DFT results

Task: estimate the r²SCAN+rVV10 result for YBiCl₆ in R3.
Answer: conduction-band effective mass 5.80 mₑ

Task: estimate the r²SCAN result for Cs₃Gd(PO₄)₂ in P2₁.
Answer: ΔEf -2.76 eV/atom

Task: estimate the RPBE result for the (110) surface of NpAu2Cd in Fm-3m.
Answer: H adsorption energy (RPBE) 0.13 eV, ΔE_ads(CO) at the RPBE level -0.70 eV and E_ads(H) − E_ads(CO) (RPBE) 0.83 eV

Q: What does HSE (33% exact exchange) defect energies in mass action give for a solid solution of 40 mol% GaP in GaAs, Be-doped at a level of 10^19.05 cm⁻³, after growth at 850 °C with anion share 0.7 (remark: in holes, at the solubility limit)?
A: The log₁₀(doping limit/cm⁻³) is 19.32.

Task: estimate the r²SCAN+rVV10 result for chalcopyrite zinc tin arsenide in I4̄2d.
Answer: ΔEf -0.25 eV/atom
Experimentally, it has a formation enthalpy of -58.6 kJ/mol.

Task: estimate the DFT code (LDA, charged gate) result for Cl|Ge5Si1|NC at −2% strain with 19×10¹² electrons per cm².
Answer: gate bias 0.515 V and gate-stack CET 1.53 nm

Q: What does r²SCAN+rVV10 give for MoSi2-type Ti2Pd in I4/mmm?
A: The ΔEf is -0.45 eV/atom.

Task: estimate the r²SCAN+rVV10 result for CsLaBe4N4 in P4/mbm.
Answer: net magnetization 0.00 μB/atom

Q: What does HSE06 give for GaAlO₃ in Pna2₁?
A: The calculated lowest direct bandgap is 5.36 eV.
Measurements on GaAlO3 (alloy, R-3c) find a band gap of 6.45 eV (film, XPS energy-loss onset).

Q: What does r²SCAN give for BaRu2Ge2 in I4/mmm?
A: The net magnetization is 0.00 μB/atom.

Task: estimate the r²SCAN+U result for Sr₂NiMnO₆ in Fm3̄m.
Answer: maximum local magnetic moment 2.83 μB, magnetization 0.31 T, magnitude of the spin polarisation P at the Fermi energy 99 % and energy of the lowest non-ferromagnetic order relative to the ferromagnetic state 70 meV per magnetic atom

Q: What does VASP (PBEsol) give for Ga-doped 4H-SiC (10^20 cm⁻³) grown at 1400 °C with an anion share of 1?
A: The base-10 logarithm of the hole concentration per cm³ is 19.40, the log10(compensating charge concentration [cm^-3]) is 16.18 and the dopant chemical potential relative to saturation is 0.862 eV.

Q: What does r²SCAN give for RbIr2Sb2 in I4/mmm?
A: The ΔEf is -0.37 eV/atom.

Q: What does r²SCAN+rVV10 give for CsNa in Fd-3m?
A: The ΔEf is 0.02 eV/atom.

Task: estimate the r²SCAN result for a (101̄2)-oriented LaLuAg₂Pb₂ surface in P3m1.
Answer: non-dissociative CH₄ adsorption energy with the r2SCAN functional -0.20 eV

Task: estimate the HSE (33% exact exchange) with PBEsol spin-orbit shift result for CuI with 10^19 lithium dopant atoms per cubic centimetre, synthesized at 150 °C with the anion share set to 0.85.
Answer: acceptor depth 0.150 eV

Task: estimate the r²SCAN+rVV10 result for LiIrBi in P4/nmm.
Answer: ΔEf -0.23 eV/atom

Q: What does DD-RSH-CAM with spin-orbit coupling give for LuOAt in P4/nmm?
A: The calculated Eg^dir − Eg (DD-RSH-CAM) is 0.13 eV.

Task: estimate the optB86b-vdW result for the (100) surface of Cu2GeI4 in C2/m.
Answer: E_surf 0.25 J/m²

Task: estimate the HSE06 result for BaY₂NiO₅ in P4/mbm.
Answer: calculated lowest direct bandgap 4.51 eV
Experiment gives BaY2NiO5 (Immm) a band gap of 2.3 eV (photoemission and inverse photoemission).

Q: What does optB86b-vdW give for InSnF₃ in P2₁2₁2₁?
A: The mean atomic volume is 19.1 Å^3/atom.

Q: What does VASP (PBEsol with hybrid band edges) give for ZnTe with 10^19 phosphorus dopant atoms per cubic centimetre, synthesized at 1000 °C with the anion share set to 0.3 (remark: in holes, at the solubility limit)?
A: The log₁₀(doping limit/cm⁻³) is 19.30.

Q: What does r²SCAN give for CaLaSi in P6₃/mmc?
A: The mean atomic volume is 27.2 Å^3/atom.

Task: estimate the r²SCAN+rVV10 result for a (011̄2)-oriented PbZnF₆ surface in R3̄ (against: GaN).
Answer: ionisation energy I at the semilocal level 10.24 eV and depth of the conduction band minimum below the vacuum level in semilocal DFT 7.71 eV